First-principles data

Measurements on unstrained YTaO4 (C2/c) find an optical gap of 5.0 eV (single crystal, absorption edge from Tauc plots of polarized transmittance). M'-type YTaO₄ (under biaxial strain of -1% in the (100) plane) was studied in GLLB-SC, where its computed smallest direct gap equals 7.073 eV.

Within DFT-r2SCAN, CsKH4N2 (space group Pm) is found to have a volume of 16.3 Å³/atom.

Fe₃CoNi (space group #63) was studied in DFT-r2SCAN, where its formation energy equals -0.04 eV/atom.

Within DFT-PBEsol, Na₂SnGeI₆ (space group #146) (remark: doubtful) is found to have a mean electronic relative permittivity of 6.971 and a long-wavelength refractive index (mean over directions) of 2.640.

Within DFT-PBEsol, BaPtSe₆ (space group #2) is found to have a lowest optical phonon at the zone centre (negative if imaginary) of 29.68 cm⁻¹.

Within DFT-r2SCAN, ordered Ba₀.₅Sr₀.₅Cl₂ (space group #166) is found to have a formation energy of -2.90 eV/atom.

FeRu₂In (space group #166) was studied in DFT-r2SCAN, where its bulk modulus equals 203 GPa.

Within PET-OMAD-S (machine-learned potential), MgZn3Se3Te (space group Amm2) (-1.5% biaxial strain in the (001) plane) is found to have a volume of 24.4 Å³/atom.

Within HSE06+BSE, SrCaSc₄O₈ (space group #216) is found to have a binding energy of the lowest direct exciton of 0.747 eV, an energy of the lowest bright exciton of 5.066 eV and a refractive index at 589 nm with excitons of 2.041.

Fe₄Zn₃GaAl₄ (space group #44) was studied in DFT-r2SCAN, where its density of states within about 0.4 eV of the Fermi level equals 0.771 states/eV per atom.

Within DFT-r2SCAN, Ba5SSe4 (space group Immm) is found to have a volume of 36.0 Å³/atom.

Within r2SCAN+D3(BJ)-ATM, α-Zn₂V₂O₇ (under biaxial strain of +2% in the (001) plane) is found to have a computed smallest direct gap of 2.971 eV.